Calculated properties

- hexagonal TlLaSe2 (P6_3/mmc, #194): HSEsol formation energy -1.54 eV/atom
- Ag2HgGeTe4 (I-4): HSE06 theoretical band gap 0.55 eV
- K2Mg(CO3)2 (R-3m): r2SCAN+rVV10 bulk modulus 70 GPa; vs observed: bulk modulus 57 GPa (single crystal, synchrotron single-crystal XRD in a diamond-anvil cell)
- hexagonal Li3PS4 (P6_3mc, #186): r2SCAN+rVV10 volume 19.4 Å³/atom